DFT results

DFT-r2SCAN run on O3-NaNiO₂ in R3̄m finished: density of states N(E) averaged over approximately E_F ± 0.2 eV = 0.492 states/eV per atom, average band velocity magnitude at E_F = 1.437 10⁵ m/s, electron spin polarization in an energy window around E_F = 100 %, largest atomic spin magnetic moment = 0.946 μ_B [lab value: NaNiO2 (monoclinic Jahn-Teller distorted layered structure, C2/m): ordered moment = 1 μB (powder, for Ni, neutron diffraction)]
DFT-PBEsol run on orthorhombic TiMoCSn in Pmm2 finished: density of states N(E) averaged over approximately E_F ± 0.2 eV = 1.109 states/eV per atom